| Crystal | Space group | Case | Method | Remark | Result | experiment |
|---|---|---|---|---|---|---|
| wurtzite aluminium phosphide (10-10) surface | - | 13.5 Å thick film | GGA-PBE | - | E_surf 0.79 J/m2 | - |
| tetragonal LaSbTe (100) surface | #129 | 4.4 Å thick film | PET-MAD-S 1.6 (machine-learned potential) | - | E_surf 0.48 J/m2 | - |
| rhombohedral antimony(III) sulfide | #166 | sheet, 2L | DFT-LDA | - | E_vac − E_CBM 5.46 eV | - |
| orthorhombic CaAg (100) surface | #63 | 8.2 Å thick film | GGA-PBE | doubtful | density of states within about 0.2 eV of the Fermi energy 0.638 states/eV per atom | - |
| SnSiO4 | P-421m | (001) surface, 11.9 Å film | GGA-PBEsol | - | ionization potential 5.27 eV | - |
| MnP-type nickel monosilicide (100) surface | #62 | 10.3 Å thick film | DFT-LDA | - | work function 5.04 eV | NiSi (Pnma): work function 4.84 eV (approximate value) |
| WC-type tantalum monocarbide (11-20) surface | #187 | 6.0 Å thick film | GGA-PBE | doubtful: it includes the strain energy of another functional's geometry | E_surf 2.58 J/m2 | TaC (phase not stated): mean surface energy 1.29 J/m² (1373 K) |
| rhombohedral yttrium orthocobaltite (11-20) surface | #167 | 10.6 Å thick film | DFT-LDA | - | ionization potential 5.45 eV | - |
| α-cristobalite silicon dioxide (001) surface | - | 7.1 Å thick film | TPSS | - | ionization potential 8.08 eV | SiO2 (amorphous): ionisation energy 9.4 eV |
| chalcopyrite AGS (110) surface | - | 4.1 Å thick film | PET-MAD-S 1.6 (machine-learned potential) | - | E_surf 0.40 J/m2 | - |
| monoclinic GaAlB2N4 | #8 | Mg_Ga, 1 out of 4 | GGA-PBEsol | - | substitution energy E_sub 1.45 eV | - |
| half-Heusler ZrCoBi | - | - | GGA-PBE | - | average volume per atom 20.0 A^3/atom | - |
| chromium gallium carbide MAX phase (10-10) surface | - | 7.4 Å thick film | r2SCAN meta-GGA | doubtful: it includes the strain energy of another functional's geometry | E_surf 2.18 J/m2 | - |
| hexagonal molybdenum monoarsenide | #194 | neutral Vac_Mo (site 2 of 2), 32-atom host supercell | r2SCAN meta-GGA | - | mean outward NN displacement Δr around the defect -0.075 Å; greatest distance moved by any host atom 0.076 Å | - |
| trigonal Hf2TiC3 (10-10) surface | #164 | 8.4 Å thick film | GGA-PBE | - | average distance from each atom to its closest neighbor 2.136 Å; separation of the film's two opposite outermost atomic planes 7.109 Å; shortest interatomic distance 2.037 Å | - |
| Hg7S2Te5 | Cm | - | DFT-LDA | - | average volume per atom 30.8 A^3/atom | - |
| cubic RhAl3 | #221 | Si_Al, 1 out of 24 | GGA-PBE | - | density of states within about 0.4 eV of the Fermi energy 0.330 states/eV per atom | - |
| galena (PbS) | Fm-3m | neutral Pb vacancy, 32-atom cell, Pb-rich | DFT-LDA | doubtful: it includes the strain energy of another functional's geometry | energy of formation 2.83 eV | - |
| TaWS4 | Cm | sheet, 2 layers | PBE+D3(BJ) | - | energy of cleavage 0.62 J/m2 | - |
| TiSnSe4 | - | sheet | GGA-PBEsol | - | density of states within about 0.4 eV of the Fermi energy 0.315 states/eV per atom | - |
| tetragonal bismuth oxytelluride (101) surface | #139 | 11.5 Å thick film | GGA-PBEsol | doubtful: it includes the strain energy of another functional's geometry | E_surf 0.52 J/m2 | - |
| alpha-titanium (11-20) surface | - | 4.3 Å thick film | GGA-PBE | doubtful: it includes the strain energy of another functional's geometry | E_surf 1.84 J/m2 | Ti (P63/mmc): mean surface energy 1.7 J/m² |
| orthorhombic BaSrZr2O6 | #31 | - | GGA-PBE | - | mixing energy relative to SrZrO3 and BaZrO3 in the Pnma structure 10.11 meV atom⁻¹ | - |
| InPb | - | (010) film, about 10 Å thick ({110} on the underlying cubic axes) | GGA-PBEsol | doubtful | density of states within about 0.2 eV of the Fermi energy 0.530 states/eV per atom | - |
| VReSe4 | - | sheet | HSE06 hybrid DFT | - | E_vac − E_CBM 4.04 eV | - |
| rhombohedral HfZrSe4 (11-20) surface | #166 | 10.0 Å thick film | GGA-PBE | - | density of states within about 0.2 eV of the Fermi energy 0.142 states/eV per atom | - |
| hexagonal ReRuB4 | #187 | neutral Vac_Ru, 24-atom host supercell, chemical potentials taken from the elemental phases | r2SCAN+rVV10 | doubtful: it includes the strain energy of another functional's geometry | energy of formation 4.19 eV | - |
| graphite (carbon) | #194 | sheet, 3L | DFT-LDA | - | work function 4.59 eV | C (graphene, P63/mmc): work function 4.6 eV (monolayer) |
| orthorhombic Mg2ZnS3 | #71 | Au_Zn, 1 out of 5 | GGA-PBE | doubtful | net μ_spin per cell 0.103 μB; maximum local spin moment 0.031 μB | - |
| B20 manganese silicide (001) surface | #198 | 8.9 Å thick film | WC | doubtful: it includes the strain energy of another functional's geometry | E_surf 2.46 J/m2 | - |
| cubic Fe7Co | #229 | - | GGA-PBEsol | - | a 5.593 Å | - |
| hexagonal SnGe3 | #186 | Ga_Ge (next to 3 Ge and 1 Sn), doped with 16.7% gallium | WC | - | density of states within about 0.4 eV of the Fermi energy 0.285 states/eV per atom | - |